{"compound": "B2 IrLu", "method": "MS2", "lattice constant a [Å]": 3.318, "experiment": "a = 3.33 Å (CsCl type)"}
{"compound": "strontium boride", "space_group": "#221", "method": "revPBE", "lattice constant a [Å]": 4.221, "experiment": "a = 4.2 Å (CaB6 type (D21))"}
{"compound": "antiferroelectric potassium cyanide", "method": "BLYP", "formation energy [eV/atom]": -0.41, "experiment": "KCN (Fm-3m): formation enthalpy = -113 kJ/mol (298 K)"}
{"compound": "hexagonal lanthanum oxysulphide", "method": "DFT (PBE)", "formation energy [eV/atom]": -3.16, "experiment": "formation enthalpy = -1724 kJ/mol, or -3.573 eV/atom (powder, average of compiled experimental values)"}